First-principles data

We ran DFT-PBE on hexagonal Y₇Pt₃ [P6₃mc, no. 186] and found that its net spin moment is 0.19 μB per atom.

When orthorhombic GdNi₄Si [Cmmm, no. 65] is calculated with DFT-r2SCAN (remark: the magnetic order is undecided), the net spin moment is 1.18 μB per atom. In the lab, it shows a saturation moment per atom of 1.2 μB (powder, 5 K, magnetisation in 50 kOe).

When hexagonal CaNi₃Pd₂ [P6/mmm, no. 191] is calculated with DFT-r2SCAN, the net spin moment is 0.38 μB per atom.

When tetragonal BaSr₄O₅ [I4/mmm, no. 139] is calculated with DFT-r2SCAN, the net spin moment is 0.00 μB per atom.

We ran DFT-r2SCAN on orthorhombic CaFe₂N₃ [Cmc2₁, no. 36] and found that its net spin moment is 0.00 μB per atom.

We ran DFT-PBEsol on orthorhombic TiWP [Pnma, no. 62] and found that its net spin moment is 0.00 μB per atom.

When tetragonal SeOBr₂ [I-4, no. 82] is calculated with r2SCAN+D4, the net spin moment is 0.00 μB per atom.

When orthorhombic KTaO₃ [Ima2, no. 46] is calculated with DFT-r2SCAN, the net spin moment is 0.00 μB per atom.

When tetragonal Sr₂Sb₂Te [I4/mmm, no. 139] is calculated with DFT-PBE, the net spin moment is 0.00 μB per atom.

When orthorhombic TiFeH₄ [Cmcm, no. 63] is calculated with DFT-r2SCAN, the net spin moment is 0.33 μB per atom.

We ran r2SCAN+rVV10 on tetragonal CuTiBr₆ [P-42₁m, no. 113] (remark: the magnetic order is undecided) and found that its net spin moment is 0.12 μB per atom.

When monoclinic Ca₂Pt₂Sn [C2/c, no. 15] is calculated with DFT-r2SCAN, the net spin moment is 0.00 μB per atom.

When U2SbTe [P4/mmm] is calculated with DFT-PBE, the net spin moment is 1.61 μB per atom.

When tetragonal MnF₄ [P-42₁m, no. 113] is calculated with r2SCAN+U, the net spin moment is 0.00 μB per atom.

We ran DFT-r2SCAN on hexagonal LaCu₂ [P6/mmm, no. 191] and found that its net spin moment is 0.00 μB per atom.

When hexagonal PbHgF₆ [P-6, no. 174] is calculated with DFT-r2SCAN, the net spin moment is 0.00 μB per atom.

When monoclinic Y₅Pd₄ [C2/c, no. 15] is calculated with DFT-r2SCAN, the net spin moment is 0.00 μB per atom.

When LuScS3 [Pnma] is calculated with DFT-r2SCAN, the net spin moment is 0.00 μB per atom.

When O3-type NaCrO₂ is calculated with DFT-PBE, the net spin moment is 0.00 μB per atom.

When orthorhombic Co₅O₉ [Immm, no. 71] is calculated with DFT-r2SCAN, the net spin moment is 0.28 μB per atom.

When cubic Sc₂IrAg [Fm-3m, no. 225] is calculated with DFT-PBE, the net spin moment is 0.00 μB per atom.

We ran DFT-r2SCAN on monoclinic KLiCoS₂ [P2₁/c, no. 14] and found that its net spin moment is 0.00 μB per atom.

We ran DFT-r2SCAN on BaCuCoO3 [C2/c] and found that its net spin moment is 0.00 μB per atom.

When Y2MgMnO6 [P21/c] is calculated with DFT-PBE, the net spin moment is 0.00 μB per atom.